Computed values

Crystal & Symmetry & System & Functional & Remark & Computed E$_g$ [eV] & experiment \\
\hline
CW$_2$ & R$\bar{3}$m & - & PBEsol & - & 0.00 & CW2 (hexagonal): band gap = 0 eV (a metal, no gap) \\
ZrNbSiC & P63mc & - & HSE06 & - & 0.00 & - \\
HfSe$_3$ & P2$_1$/m & - & HSE06+D3(BJ) & - & 0.60 & optical gap = 1.02 eV (ZrSe3 type, diffuse reflectance spectroscopy) \\
AlInRaTe$_4$ & I222 & - & LMBJ & - & 1.84 & - \\
Cd$_3$HgTe$_4$ & Amm2 & cell parameters taken from HgZn$_3$Te$_4$ & rSCAN & - & 1.01 & Cd0.75Hg0.25Te (alloy, F-43m): optical gap = 1.03 eV (film, electrodeposited, annealed at 300 C, optical absorption) \\
HfIn$_3$Ir$_3$Mg$_3$Zr$_2$ & Imm2 & - & B3PW91 & - & 1.60 & - \\
BrCl$_2$K & R$\bar{3}$m & - & HSE06 & - & 3.78 & - \\
CaSe$_2$Sn & R$\bar{3}$m & - & r2SCAN0 & - & 2.24 & - \\
Mg$_2$O$_4$Zr & Imma & - & TASK & - & 5.11 & - \\
Al$_3$Ir$_2$La & P6/mmm & - & HSEsol & - & 0.00 & - \\
BCl$_2$CsO$_3$Zn$_2$ & R32 & - & HSE06 & - & 5.63 & - \\
MgYInCu & F-43m & - & PBEsol & - & 0.00 & - \\
Heusler Co$_2$ScSn & - & - & PBEsol & - & 0.00 & - \\
wurtzite MnTe & - & - & LDA & not the ground state & 0.00 & MnTe (P63mc): band gap = 2.4 eV (film, UV-Vis absorption) \\
Ir$_2$Nb$_3$Ti$_3$ & Pmm2 & - & PBEsol & - & 0.00 & - \\
AgAuS & P21/m & +1% biaxial strain in the (100) plane & HSE06+D3(BJ) & - & 0.54 & - \\
O$_3$W & Pm$\bar{3}$m & - & HISS+SOC & - & 2.15 & O3W (P21/c): band gap = 2.6 eV \\
AlGaInSb$_3$ & Cm & - & PBEsol & doubtful: the gap is so narrow that the bands may be crossed or inverted & 0.04 & - \\
Br$_3$K$_2$Rb & P$\bar{3}$m1 & - & PBEsol & - & 4.27 & - \\
AgNO$_3$ & R$\bar{3}$c & - & GW (G₀W₀@HSE06) & - & 5.38 & - \\
Ca2MgNSb & P4/mmm & on the lattice of Ca2MgNBi & PBEsol & - & 0.00 & - \\
Hf4Si3GeS4 & I-42m & on the lattice of Nb4Si3GeS4 & HSE06 & - & 0.00 & - \\
LiBa2CuAs2 & P-6m2 & - & HSE12s & - & 1.04 & - \\
BiSSbSe$_2$ & Cm & - & HSEsol & - & 0.74 & - \\
AsB$_5$N$_3$P & Imm2 & strained +2.25% in shear between [001] and [100] & GFN1-xTB (tight binding) & - & 1.79 & - \\
Ge$_5$Se$_5$SnTe & P3m1 & - & r2SCAN & - & 0.41 & - \\
3R-MoSe$_2$ & R3m & [11$\bar{2}$0] axis strained uniaxially by +0.75% & HSE06+D3(BJ) & - & 1.37 & MoSe2 (3-layer polytype, R3m): optical gap = 1.51 eV (nanostructure, 2 layers, photoluminescence) \\
α-cristobalite GeO$_2$ & - & - & r2SCAN+D3(BJ)-ATM & - & 4.20 & GeO2 (rutile, P42/mnm): band gap = 4.68 eV \\
Co$_8$Lu$_3$Yb & P$\bar{4}$m2 & - & HSE06 & - & 0.00 & - \\
B$_3$InN$_4$ & P$\bar{4}$3m & at 3 GPa & LAK & - & 4.10 & - \\
CsH$_6$LuRu & F$\bar{4}$3m & - & HSEsol+SOC & - & 2.90 & - \\
Ge$_3$Nb$_4$Ni$_4$Si & I4mm & [110] axis strained uniaxially by +1.5% & HSE06 & - & 0.00 & - \\